DFT results

Ti3AuN (P63/mmc)
functional: PBEsol+DMFT
long-time d-shell moment in the paramagnet (maximum over sites): 0.178 Bohr magnetons
instantaneous d-shell moment (maximum over sites): 1.593 Bohr magnetons
quasiparticle mass enhancement factor m*/mb: 1.260

TiZnGa (P-6m2)
functional: SevenNet-l3i5 (machine-learned potential)
stiffness matrix element C44: 40.45 GPa
ν (Hill average): 0.369
isotropic aggregate VP: 5.040 km/s
vt (polycrystal): 2.294 km/s
θD^el: 307.8 K

TaCu2Zn3 (P4/mmm)
functional: PET-OMat-S (machine-learned potential)
softest optical mode frequency at q = 0 (negative if unstable): 85.89 cm⁻¹

PtNiSi (P4_2/mmc)
functional: DFT-r2SCAN
room-temperature resistivity: 7.5 μΩ·cm
measured: PtNiSi (P-62m): resistivity 273 μΩ cm (polycrystal, 300 K, four-probe)

Zn5S3Te2 (R3m)
functional: DFT-HSE06
computed minimum direct band gap: 1.186 eV

Ta2W4Mo (R-3m)
functional: DFT-r2SCAN
phonon-limited basal-plane resistivity at 300 K: 4.685 μΩ·cm
phonon resistivity ρph parallel to c at T = 300 K: 6.152 μΩ·cm
e-ph coupling constant: 0.188
average distance an electron travels between collisions at 300 K: 23.02 nm

Ca2Mn4N2AsP (Amm2)
functional: PET-OMat-S (machine-learned potential)
remark: not the ground state
Hill-averaged shear modulus GH: 69.67 GPa
aggregate Young's modulus Y (VRH): 178.1 GPa
ω_max(Γ) of the simulation cell: 708.0 cm⁻¹
E_mix (ref. CaMn2NP and CaMn2NAs, both Cmcm): 1.742 meV per atom
ν (Hill average): 0.278
isotropic aggregate VP: 6.502 km/s

Pb2SnI6 (R-3m)
functional: DFT-HSE06
computed bandgap: 2.64 eV

RbSnInBr4Cl2 (C2)
functional: vdW-DF-cx
E_form: -1.42 eV per atom

SrYScTe4 (P2/m), ε_biax = +2.4% in the (001) plane
functional: DFT-HSE06
longest Y–X distance (X = first-shell neighbor): 3.105 Å
lattice strain perpendicular to the (001) planes: -1.994 %

Ba2SH2 (I4/mmm)
functional: DFT-PBEsol
stiffness matrix element C13: 22.96 GPa
stiffness matrix element C33: 77.90 GPa
stiffness matrix element C44: 12.52 GPa
ν (Hill average): 0.307
isotropic aggregate VP: 3.739 km/s
vt (polycrystal): 1.973 km/s

Sr2LaNi (P4mm)
functional: DFT-r2SCAN
volume per atom: 35.5 Å3/atom

Ti2TaCu6 (P6/mmm)
functional: PET-MAD-S 1.6 (machine-learned potential)
E_form: -0.05 eV per atom

ZrRuRh2B (P4/mmm)
functional: DFT-PBEsol
stiffness matrix element C33: 470.9 GPa
stiffness matrix element C44: 111.3 GPa
ħω_p (directional average): 3.705 eV
Drude ħω_p (ab-plane component): 3.294 eV
Drude ħω_p (c-axis component): 4.414 eV
orientation-averaged ρλ product: 12.82 10⁻¹⁶ Ω m²

ZrV4Hf (F-43m)
functional: PET-MAD-S 1.6 (machine-learned potential)
E_form: 0.06 eV per atom

CoIrNi4Cu2 (I4/mmm)
functional: DFT-r2SCAN
E_form: 0.01 eV per atom